First-principles data

Crystal, Space group, Case, Functional, Remark, Result, experiment
rhombohedral ZnGaInO4, R3m, uniaxially strained by -1.5% along [1-100], DFT-PBEsol, -, lowest optical phonon frequency at Γ (imaginary shown as negative) 85.28 1/cm, -
trigonal Ga5InAs6, P3m1, -, BLYP+D3, doubtful: it includes the strain energy of another functional's geometry, formation energy -0.4 eV per atom, -
cubic Fe4NiCo3, Im-3m, -, DFT-PBEsol, -, magnetic moment per atom 2.1 μ_B/atom, -
Ni5ZnAl2, Cmmm, -, DFT-PBEsol, -, "average DOS within approximately ±0.2 eV of the Fermi level 0.307 states/eV per atom; arithmetic mean of the Voigt and Reuss shear moduli 94.34 GPa; polycrystalline Young's modulus (Hill) 242.5 GPa; Hill-averaged Poisson ratio 0.285; isotropic aggregate VP 6.408 km s⁻¹; speed of sound (shear waves, polycrystal) 3.514 km s⁻¹", -
orthorhombic Ga2AlZn3Y6, Immm, uniaxially strained by +1.2% along [001], vdW-DF-cx, -, average DOS within approximately ±0.4 eV of the Fermi level 0.646 states/eV per atom, -
tetragonal SnCd3Se4, I-42m, uniaxially strained by -1% along [100], DFT-r2SCAN, -, calculated Eg (direct) 1.774 eV, -
LaPdPb, P63mc, -, optPBE-vdW, -, calculated energy gap 0.0 eV, -
alpha-HgS, -, -, DFT-r2SCAN, -, εs 13, "static permittivity = 20 (cinnabar, at 1 MHz)"
orthorhombic Hg2Cd2SeTe3, Pmm2, -, Stillinger-Weber (force field), without LO-TO splitting, maximum zone-center phonon frequency (no LO-TO splitting) 228 1/cm, -
hexagonal AsTeCl, P6_3mc, -, DFT (LDA), doubtful, ⟨ε∞⟩ 12.81; long-wavelength refractive index n∞ averaged over polarisation directions 3.579, -
cubic AuCaSrP, F-43m, -, DFT-PBEsol, -, bulk modulus B0 55 GPa, -
hexagonal LiO, P-6m2, at a pressure of 12 GPa, WC, -, average volume per atom 7 Å³ per atom, LiO (P63/mmc) at ambient pressure: volume = 8.37 Å³/atom (diffraction)
VInO4-V, -, ε_biax = +3% in the (001) plane, BEEF-vdW, -, calculated energy gap 1.5 eV, -
cubic Fe2LaSrO6, Fm-3m, -, r²SCAN+rVV10, -, average volume per atom 11 Å³ per atom, -
tetragonal ZnPt3V2, P4/mmm, -, MS0, -, average DOS within approximately ±0.2 eV of the Fermi level 0.509 states/eV per atom, -
monoclinic PbCa2SrTeSe3, Pm, -, DFT-PBEsol, -, average volume per atom 29 Å³ per atom, -
Mo2Ru2CoIrSi6, Fmm2, +3.6% shear strain between [010] and [001], PET-OMAD-S (machine-learned potential), without LO-TO splitting, maximum zone-center phonon frequency (no LO-TO splitting) 380 1/cm, -
orthorhombic AuPd2, Immm, -, EAM (force field), -, average volume per atom 15 Å³ per atom, -
CsCuSe, Cmcm, -2.4% uniaxial strain along [100], DFT (LDA), -, average volume per atom 33 Å³ per atom, -
NaBiHf2O6, Imm2, -2% uniaxial strain along [001], DFT-PBEsol, without LO-TO splitting, maximum zone-center phonon frequency (no LO-TO splitting) 792 1/cm, -
tetragonal ZnMoNb2, P4/mmm, -, DFT-PBEsol, doubtful, average electron speed at the Fermi level 4.022 10⁵ m/s, -
orthorhombic AgPd3, Pmm2, -, PET-OMAD-S (machine-learned potential), -, formation energy 0.0 eV per atom, -
orthorhombic Sn4In4AgCu, Amm2, -, DFT-r2SCAN, doubtful: it relaxed to a cell whose proportions differ from the given one's by over 8%, average DOS within approximately ±0.4 eV of the Fermi level 0.427 states/eV per atom; frequency of the highest optical mode at Γ in the computed cell 134.4 1/cm; AgIn2Sn2–CuIn2Sn2 mixing energy (Fmm2 endmembers as reference) 6.950 meV/atom, -
WCo4Al3, I4/mmm, on the lattice of WRu4Al3, DFT-PBEsol, -, lowest optical phonon frequency at Γ (imaginary shown as negative) 140.4 1/cm, -